Calculated properties

compound, space group, case, functional, remark, atomic volume [Å3/atom], measured
NiAgRu2, P4mm, -, SevenNet-0 (machine-learned potential), -, 14, -
zinc-blende BeSe, -, +1% uniaxial strain along [110], DFT (PBEsol), -, 17, -
Nb, "Fm-3m, #225", -, MACE-MPA-0 (machine-learned potential), -, 19, Nb (Im-3m): volume 18.07 Å³/atom (diffraction)
NiPtCo6Fe6, "P4mm, #99", +1.5% uniaxial strain along [100], EAM (force field), -, 11, -
CrMoO5S, "Pm, #6", -1.5% biaxial strain in the (001) plane, DFT (LDA), doubtful: it relaxed to a cell whose proportions differ from the given one's by over 8%, 15, -
AgBa2Sb, "Fm-3m, #225", -, DFT (PBE), -, 37, -
BiAuNa4S4, "C2/m, #12", -, DFT (PBEsol), -, 24, -
Ti6Ni7Ga16, Fm-3m, at 4.5 GPa, PET-OMat-S (machine-learned potential), -, 14, -